V5GeB2 in I4/mcm by r²SCAN => density 6.40 g/cm³, energy above competing phases -27 meV/atom, cohesive energy 5.63 eV/atom, states at Fermi level 0.44 per eV per atom
SbNS2Cl6 in Immm by rev-vdW-DF2 => volume 25.5 Å³/atom [experiment: volume 26.22 Å³/atom (diffraction)]
TlH5P2O8 in C2/c by r2SCAN+rVV10 => volume 11.1 Å³/atom [experiment: volume 11.78 Å³/atom (diffraction)]
La2Ru3Ge5 in Ibam by r²SCAN => magnetic moment 0.00 μB/atom
PdK2F6 in P-3m1 by r2SCAN+rVV10 => density 3.94 g/cm³, cohesive energy 3.66 eV/atom
IrSrSi in P4/nmm by r²SCAN => formation energy -0.82 eV/atom
Al3OsHf2 in P6_3/mmc, treated as non-magnetic by r²SCAN => density 10.43 g/cm³, cohesive energy 5.91 eV/atom, states at Fermi level 0.62 per eV per atom
Ti3Fe5O14 in Cm by r2SCAN+U => density 4.30 g/cm³, energy above competing phases 55 meV/atom
K2FeIO6 in R3 by r²SCAN => largest atomic moment 3.91 μB, magnetisation 0.00 T, lead of parallel spins over the best other order -11.1 meV per magnetic atom
La2TcO4 in I4/mmm by r2SCAN+rVV10 => largest atomic moment 1.46 μB, magnetisation 0.00 T, lead of parallel spins over the best other order -490 meV per magnetic atom
HgAuSCl in P21/m by r²SCAN => density 7.21 g/cm³, energy above competing phases 45 meV/atom, cohesive energy 2.42 eV/atom
FeAsO4 in P3121 by r2SCAN+U => volume 14.7 Å³/atom [experiment: FeAsO4 (P21/c): volume 12.36 Å³/atom (diffraction)]
BaGaSiH in P63mc by r²SCAN => magnetic moment 0.00 μB/atom
CoLaGeH in P4/nmm by r²SCAN => bulk modulus 92 GPa
CuAgRb2Cl6 in I4/mmm by HSEsol => magnetic moment 0.00 μB/atom
Sn2V5Si in I4/mcm by r²SCAN => density 6.79 g/cm³, cohesive energy 4.56 eV/atom, states at Fermi level 0.48 per eV per atom
La4Ca5C in R3m by PBE => density 3.50 g/cm³, energy above competing phases 21 meV/atom, cohesive energy 3.45 eV/atom, states at Fermi level 1.19 per eV per atom
Ta2Zn2Ba4O11 in I4/mmm by r²SCAN => volume 14.3 Å³/atom
HfTb2B6 in P6/mmm by PBE => volume 11.4 Å³/atom
AlMnBr5 in C2/c by r2SCAN+U+rVV10 => density 3.67 g/cm³, energy above competing phases 40 meV/atom
CoF3 in Imma by r2SCAN+rVV10 => largest atomic moment 3.03 μB, magnetisation 0.00 T, lead of parallel spins over the best other order -87 meV per magnetic atom [experiment: CoF3 (rhombohedral VF3 type, R-3c): ordered moment 4.4 μB (for Co, neutron diffraction)]
Au3Ac3Sb4 in I-43d by HSE06 => calculated least direct gap 1.03 eV
AuGd2 in Pnma by r²SCAN => bulk modulus 60 GPa
YRbO2 in R-3m by G0W0@r2SCAN, before the exciton => calculated band gap by G0W0, before the exciton 6.00 eV
Ti2O2N in P-3m1 by r2SCAN+rVV10 => formation energy -2.70 eV/atom
Rb2O2 in P-62m by r²SCAN => volume 21.0 Å³/atom
Sr5Br8 in P4/n by r²SCAN => density 3.95 g/cm³, energy above competing phases 69 meV/atom, cohesive energy 3.67 eV/atom, states at Fermi level 0.17 per eV per atom
Fe4HfSc in F-43m, transition: Curie by PBE linear response => Curie-Weiss temperature by linear response 1165 K, magnon bandwidth by linear response 558 meV, spin-wave stiffness by linear response 600 meV Å²
La2Be3H12 in Im-3m by r2SCANh => magnetic moment 0.00 μB/atom
YbI2 in Pnma by r2SCAN+rVV10 => calculated band gap 0.90 eV
MnTl3Br5 in C2/c, transition: Néel by r2SCAN+rVV10 fit to orders => Curie-Weiss temperature by the fit to orders -40 K, magnon bandwidth by the fit to orders 3 meV, magnon speed by the fit to orders 1.8 km/s
NiLa6Br10 in P-1 by r2SCAN+rVV10 => magnetic moment 0.00 μB/atom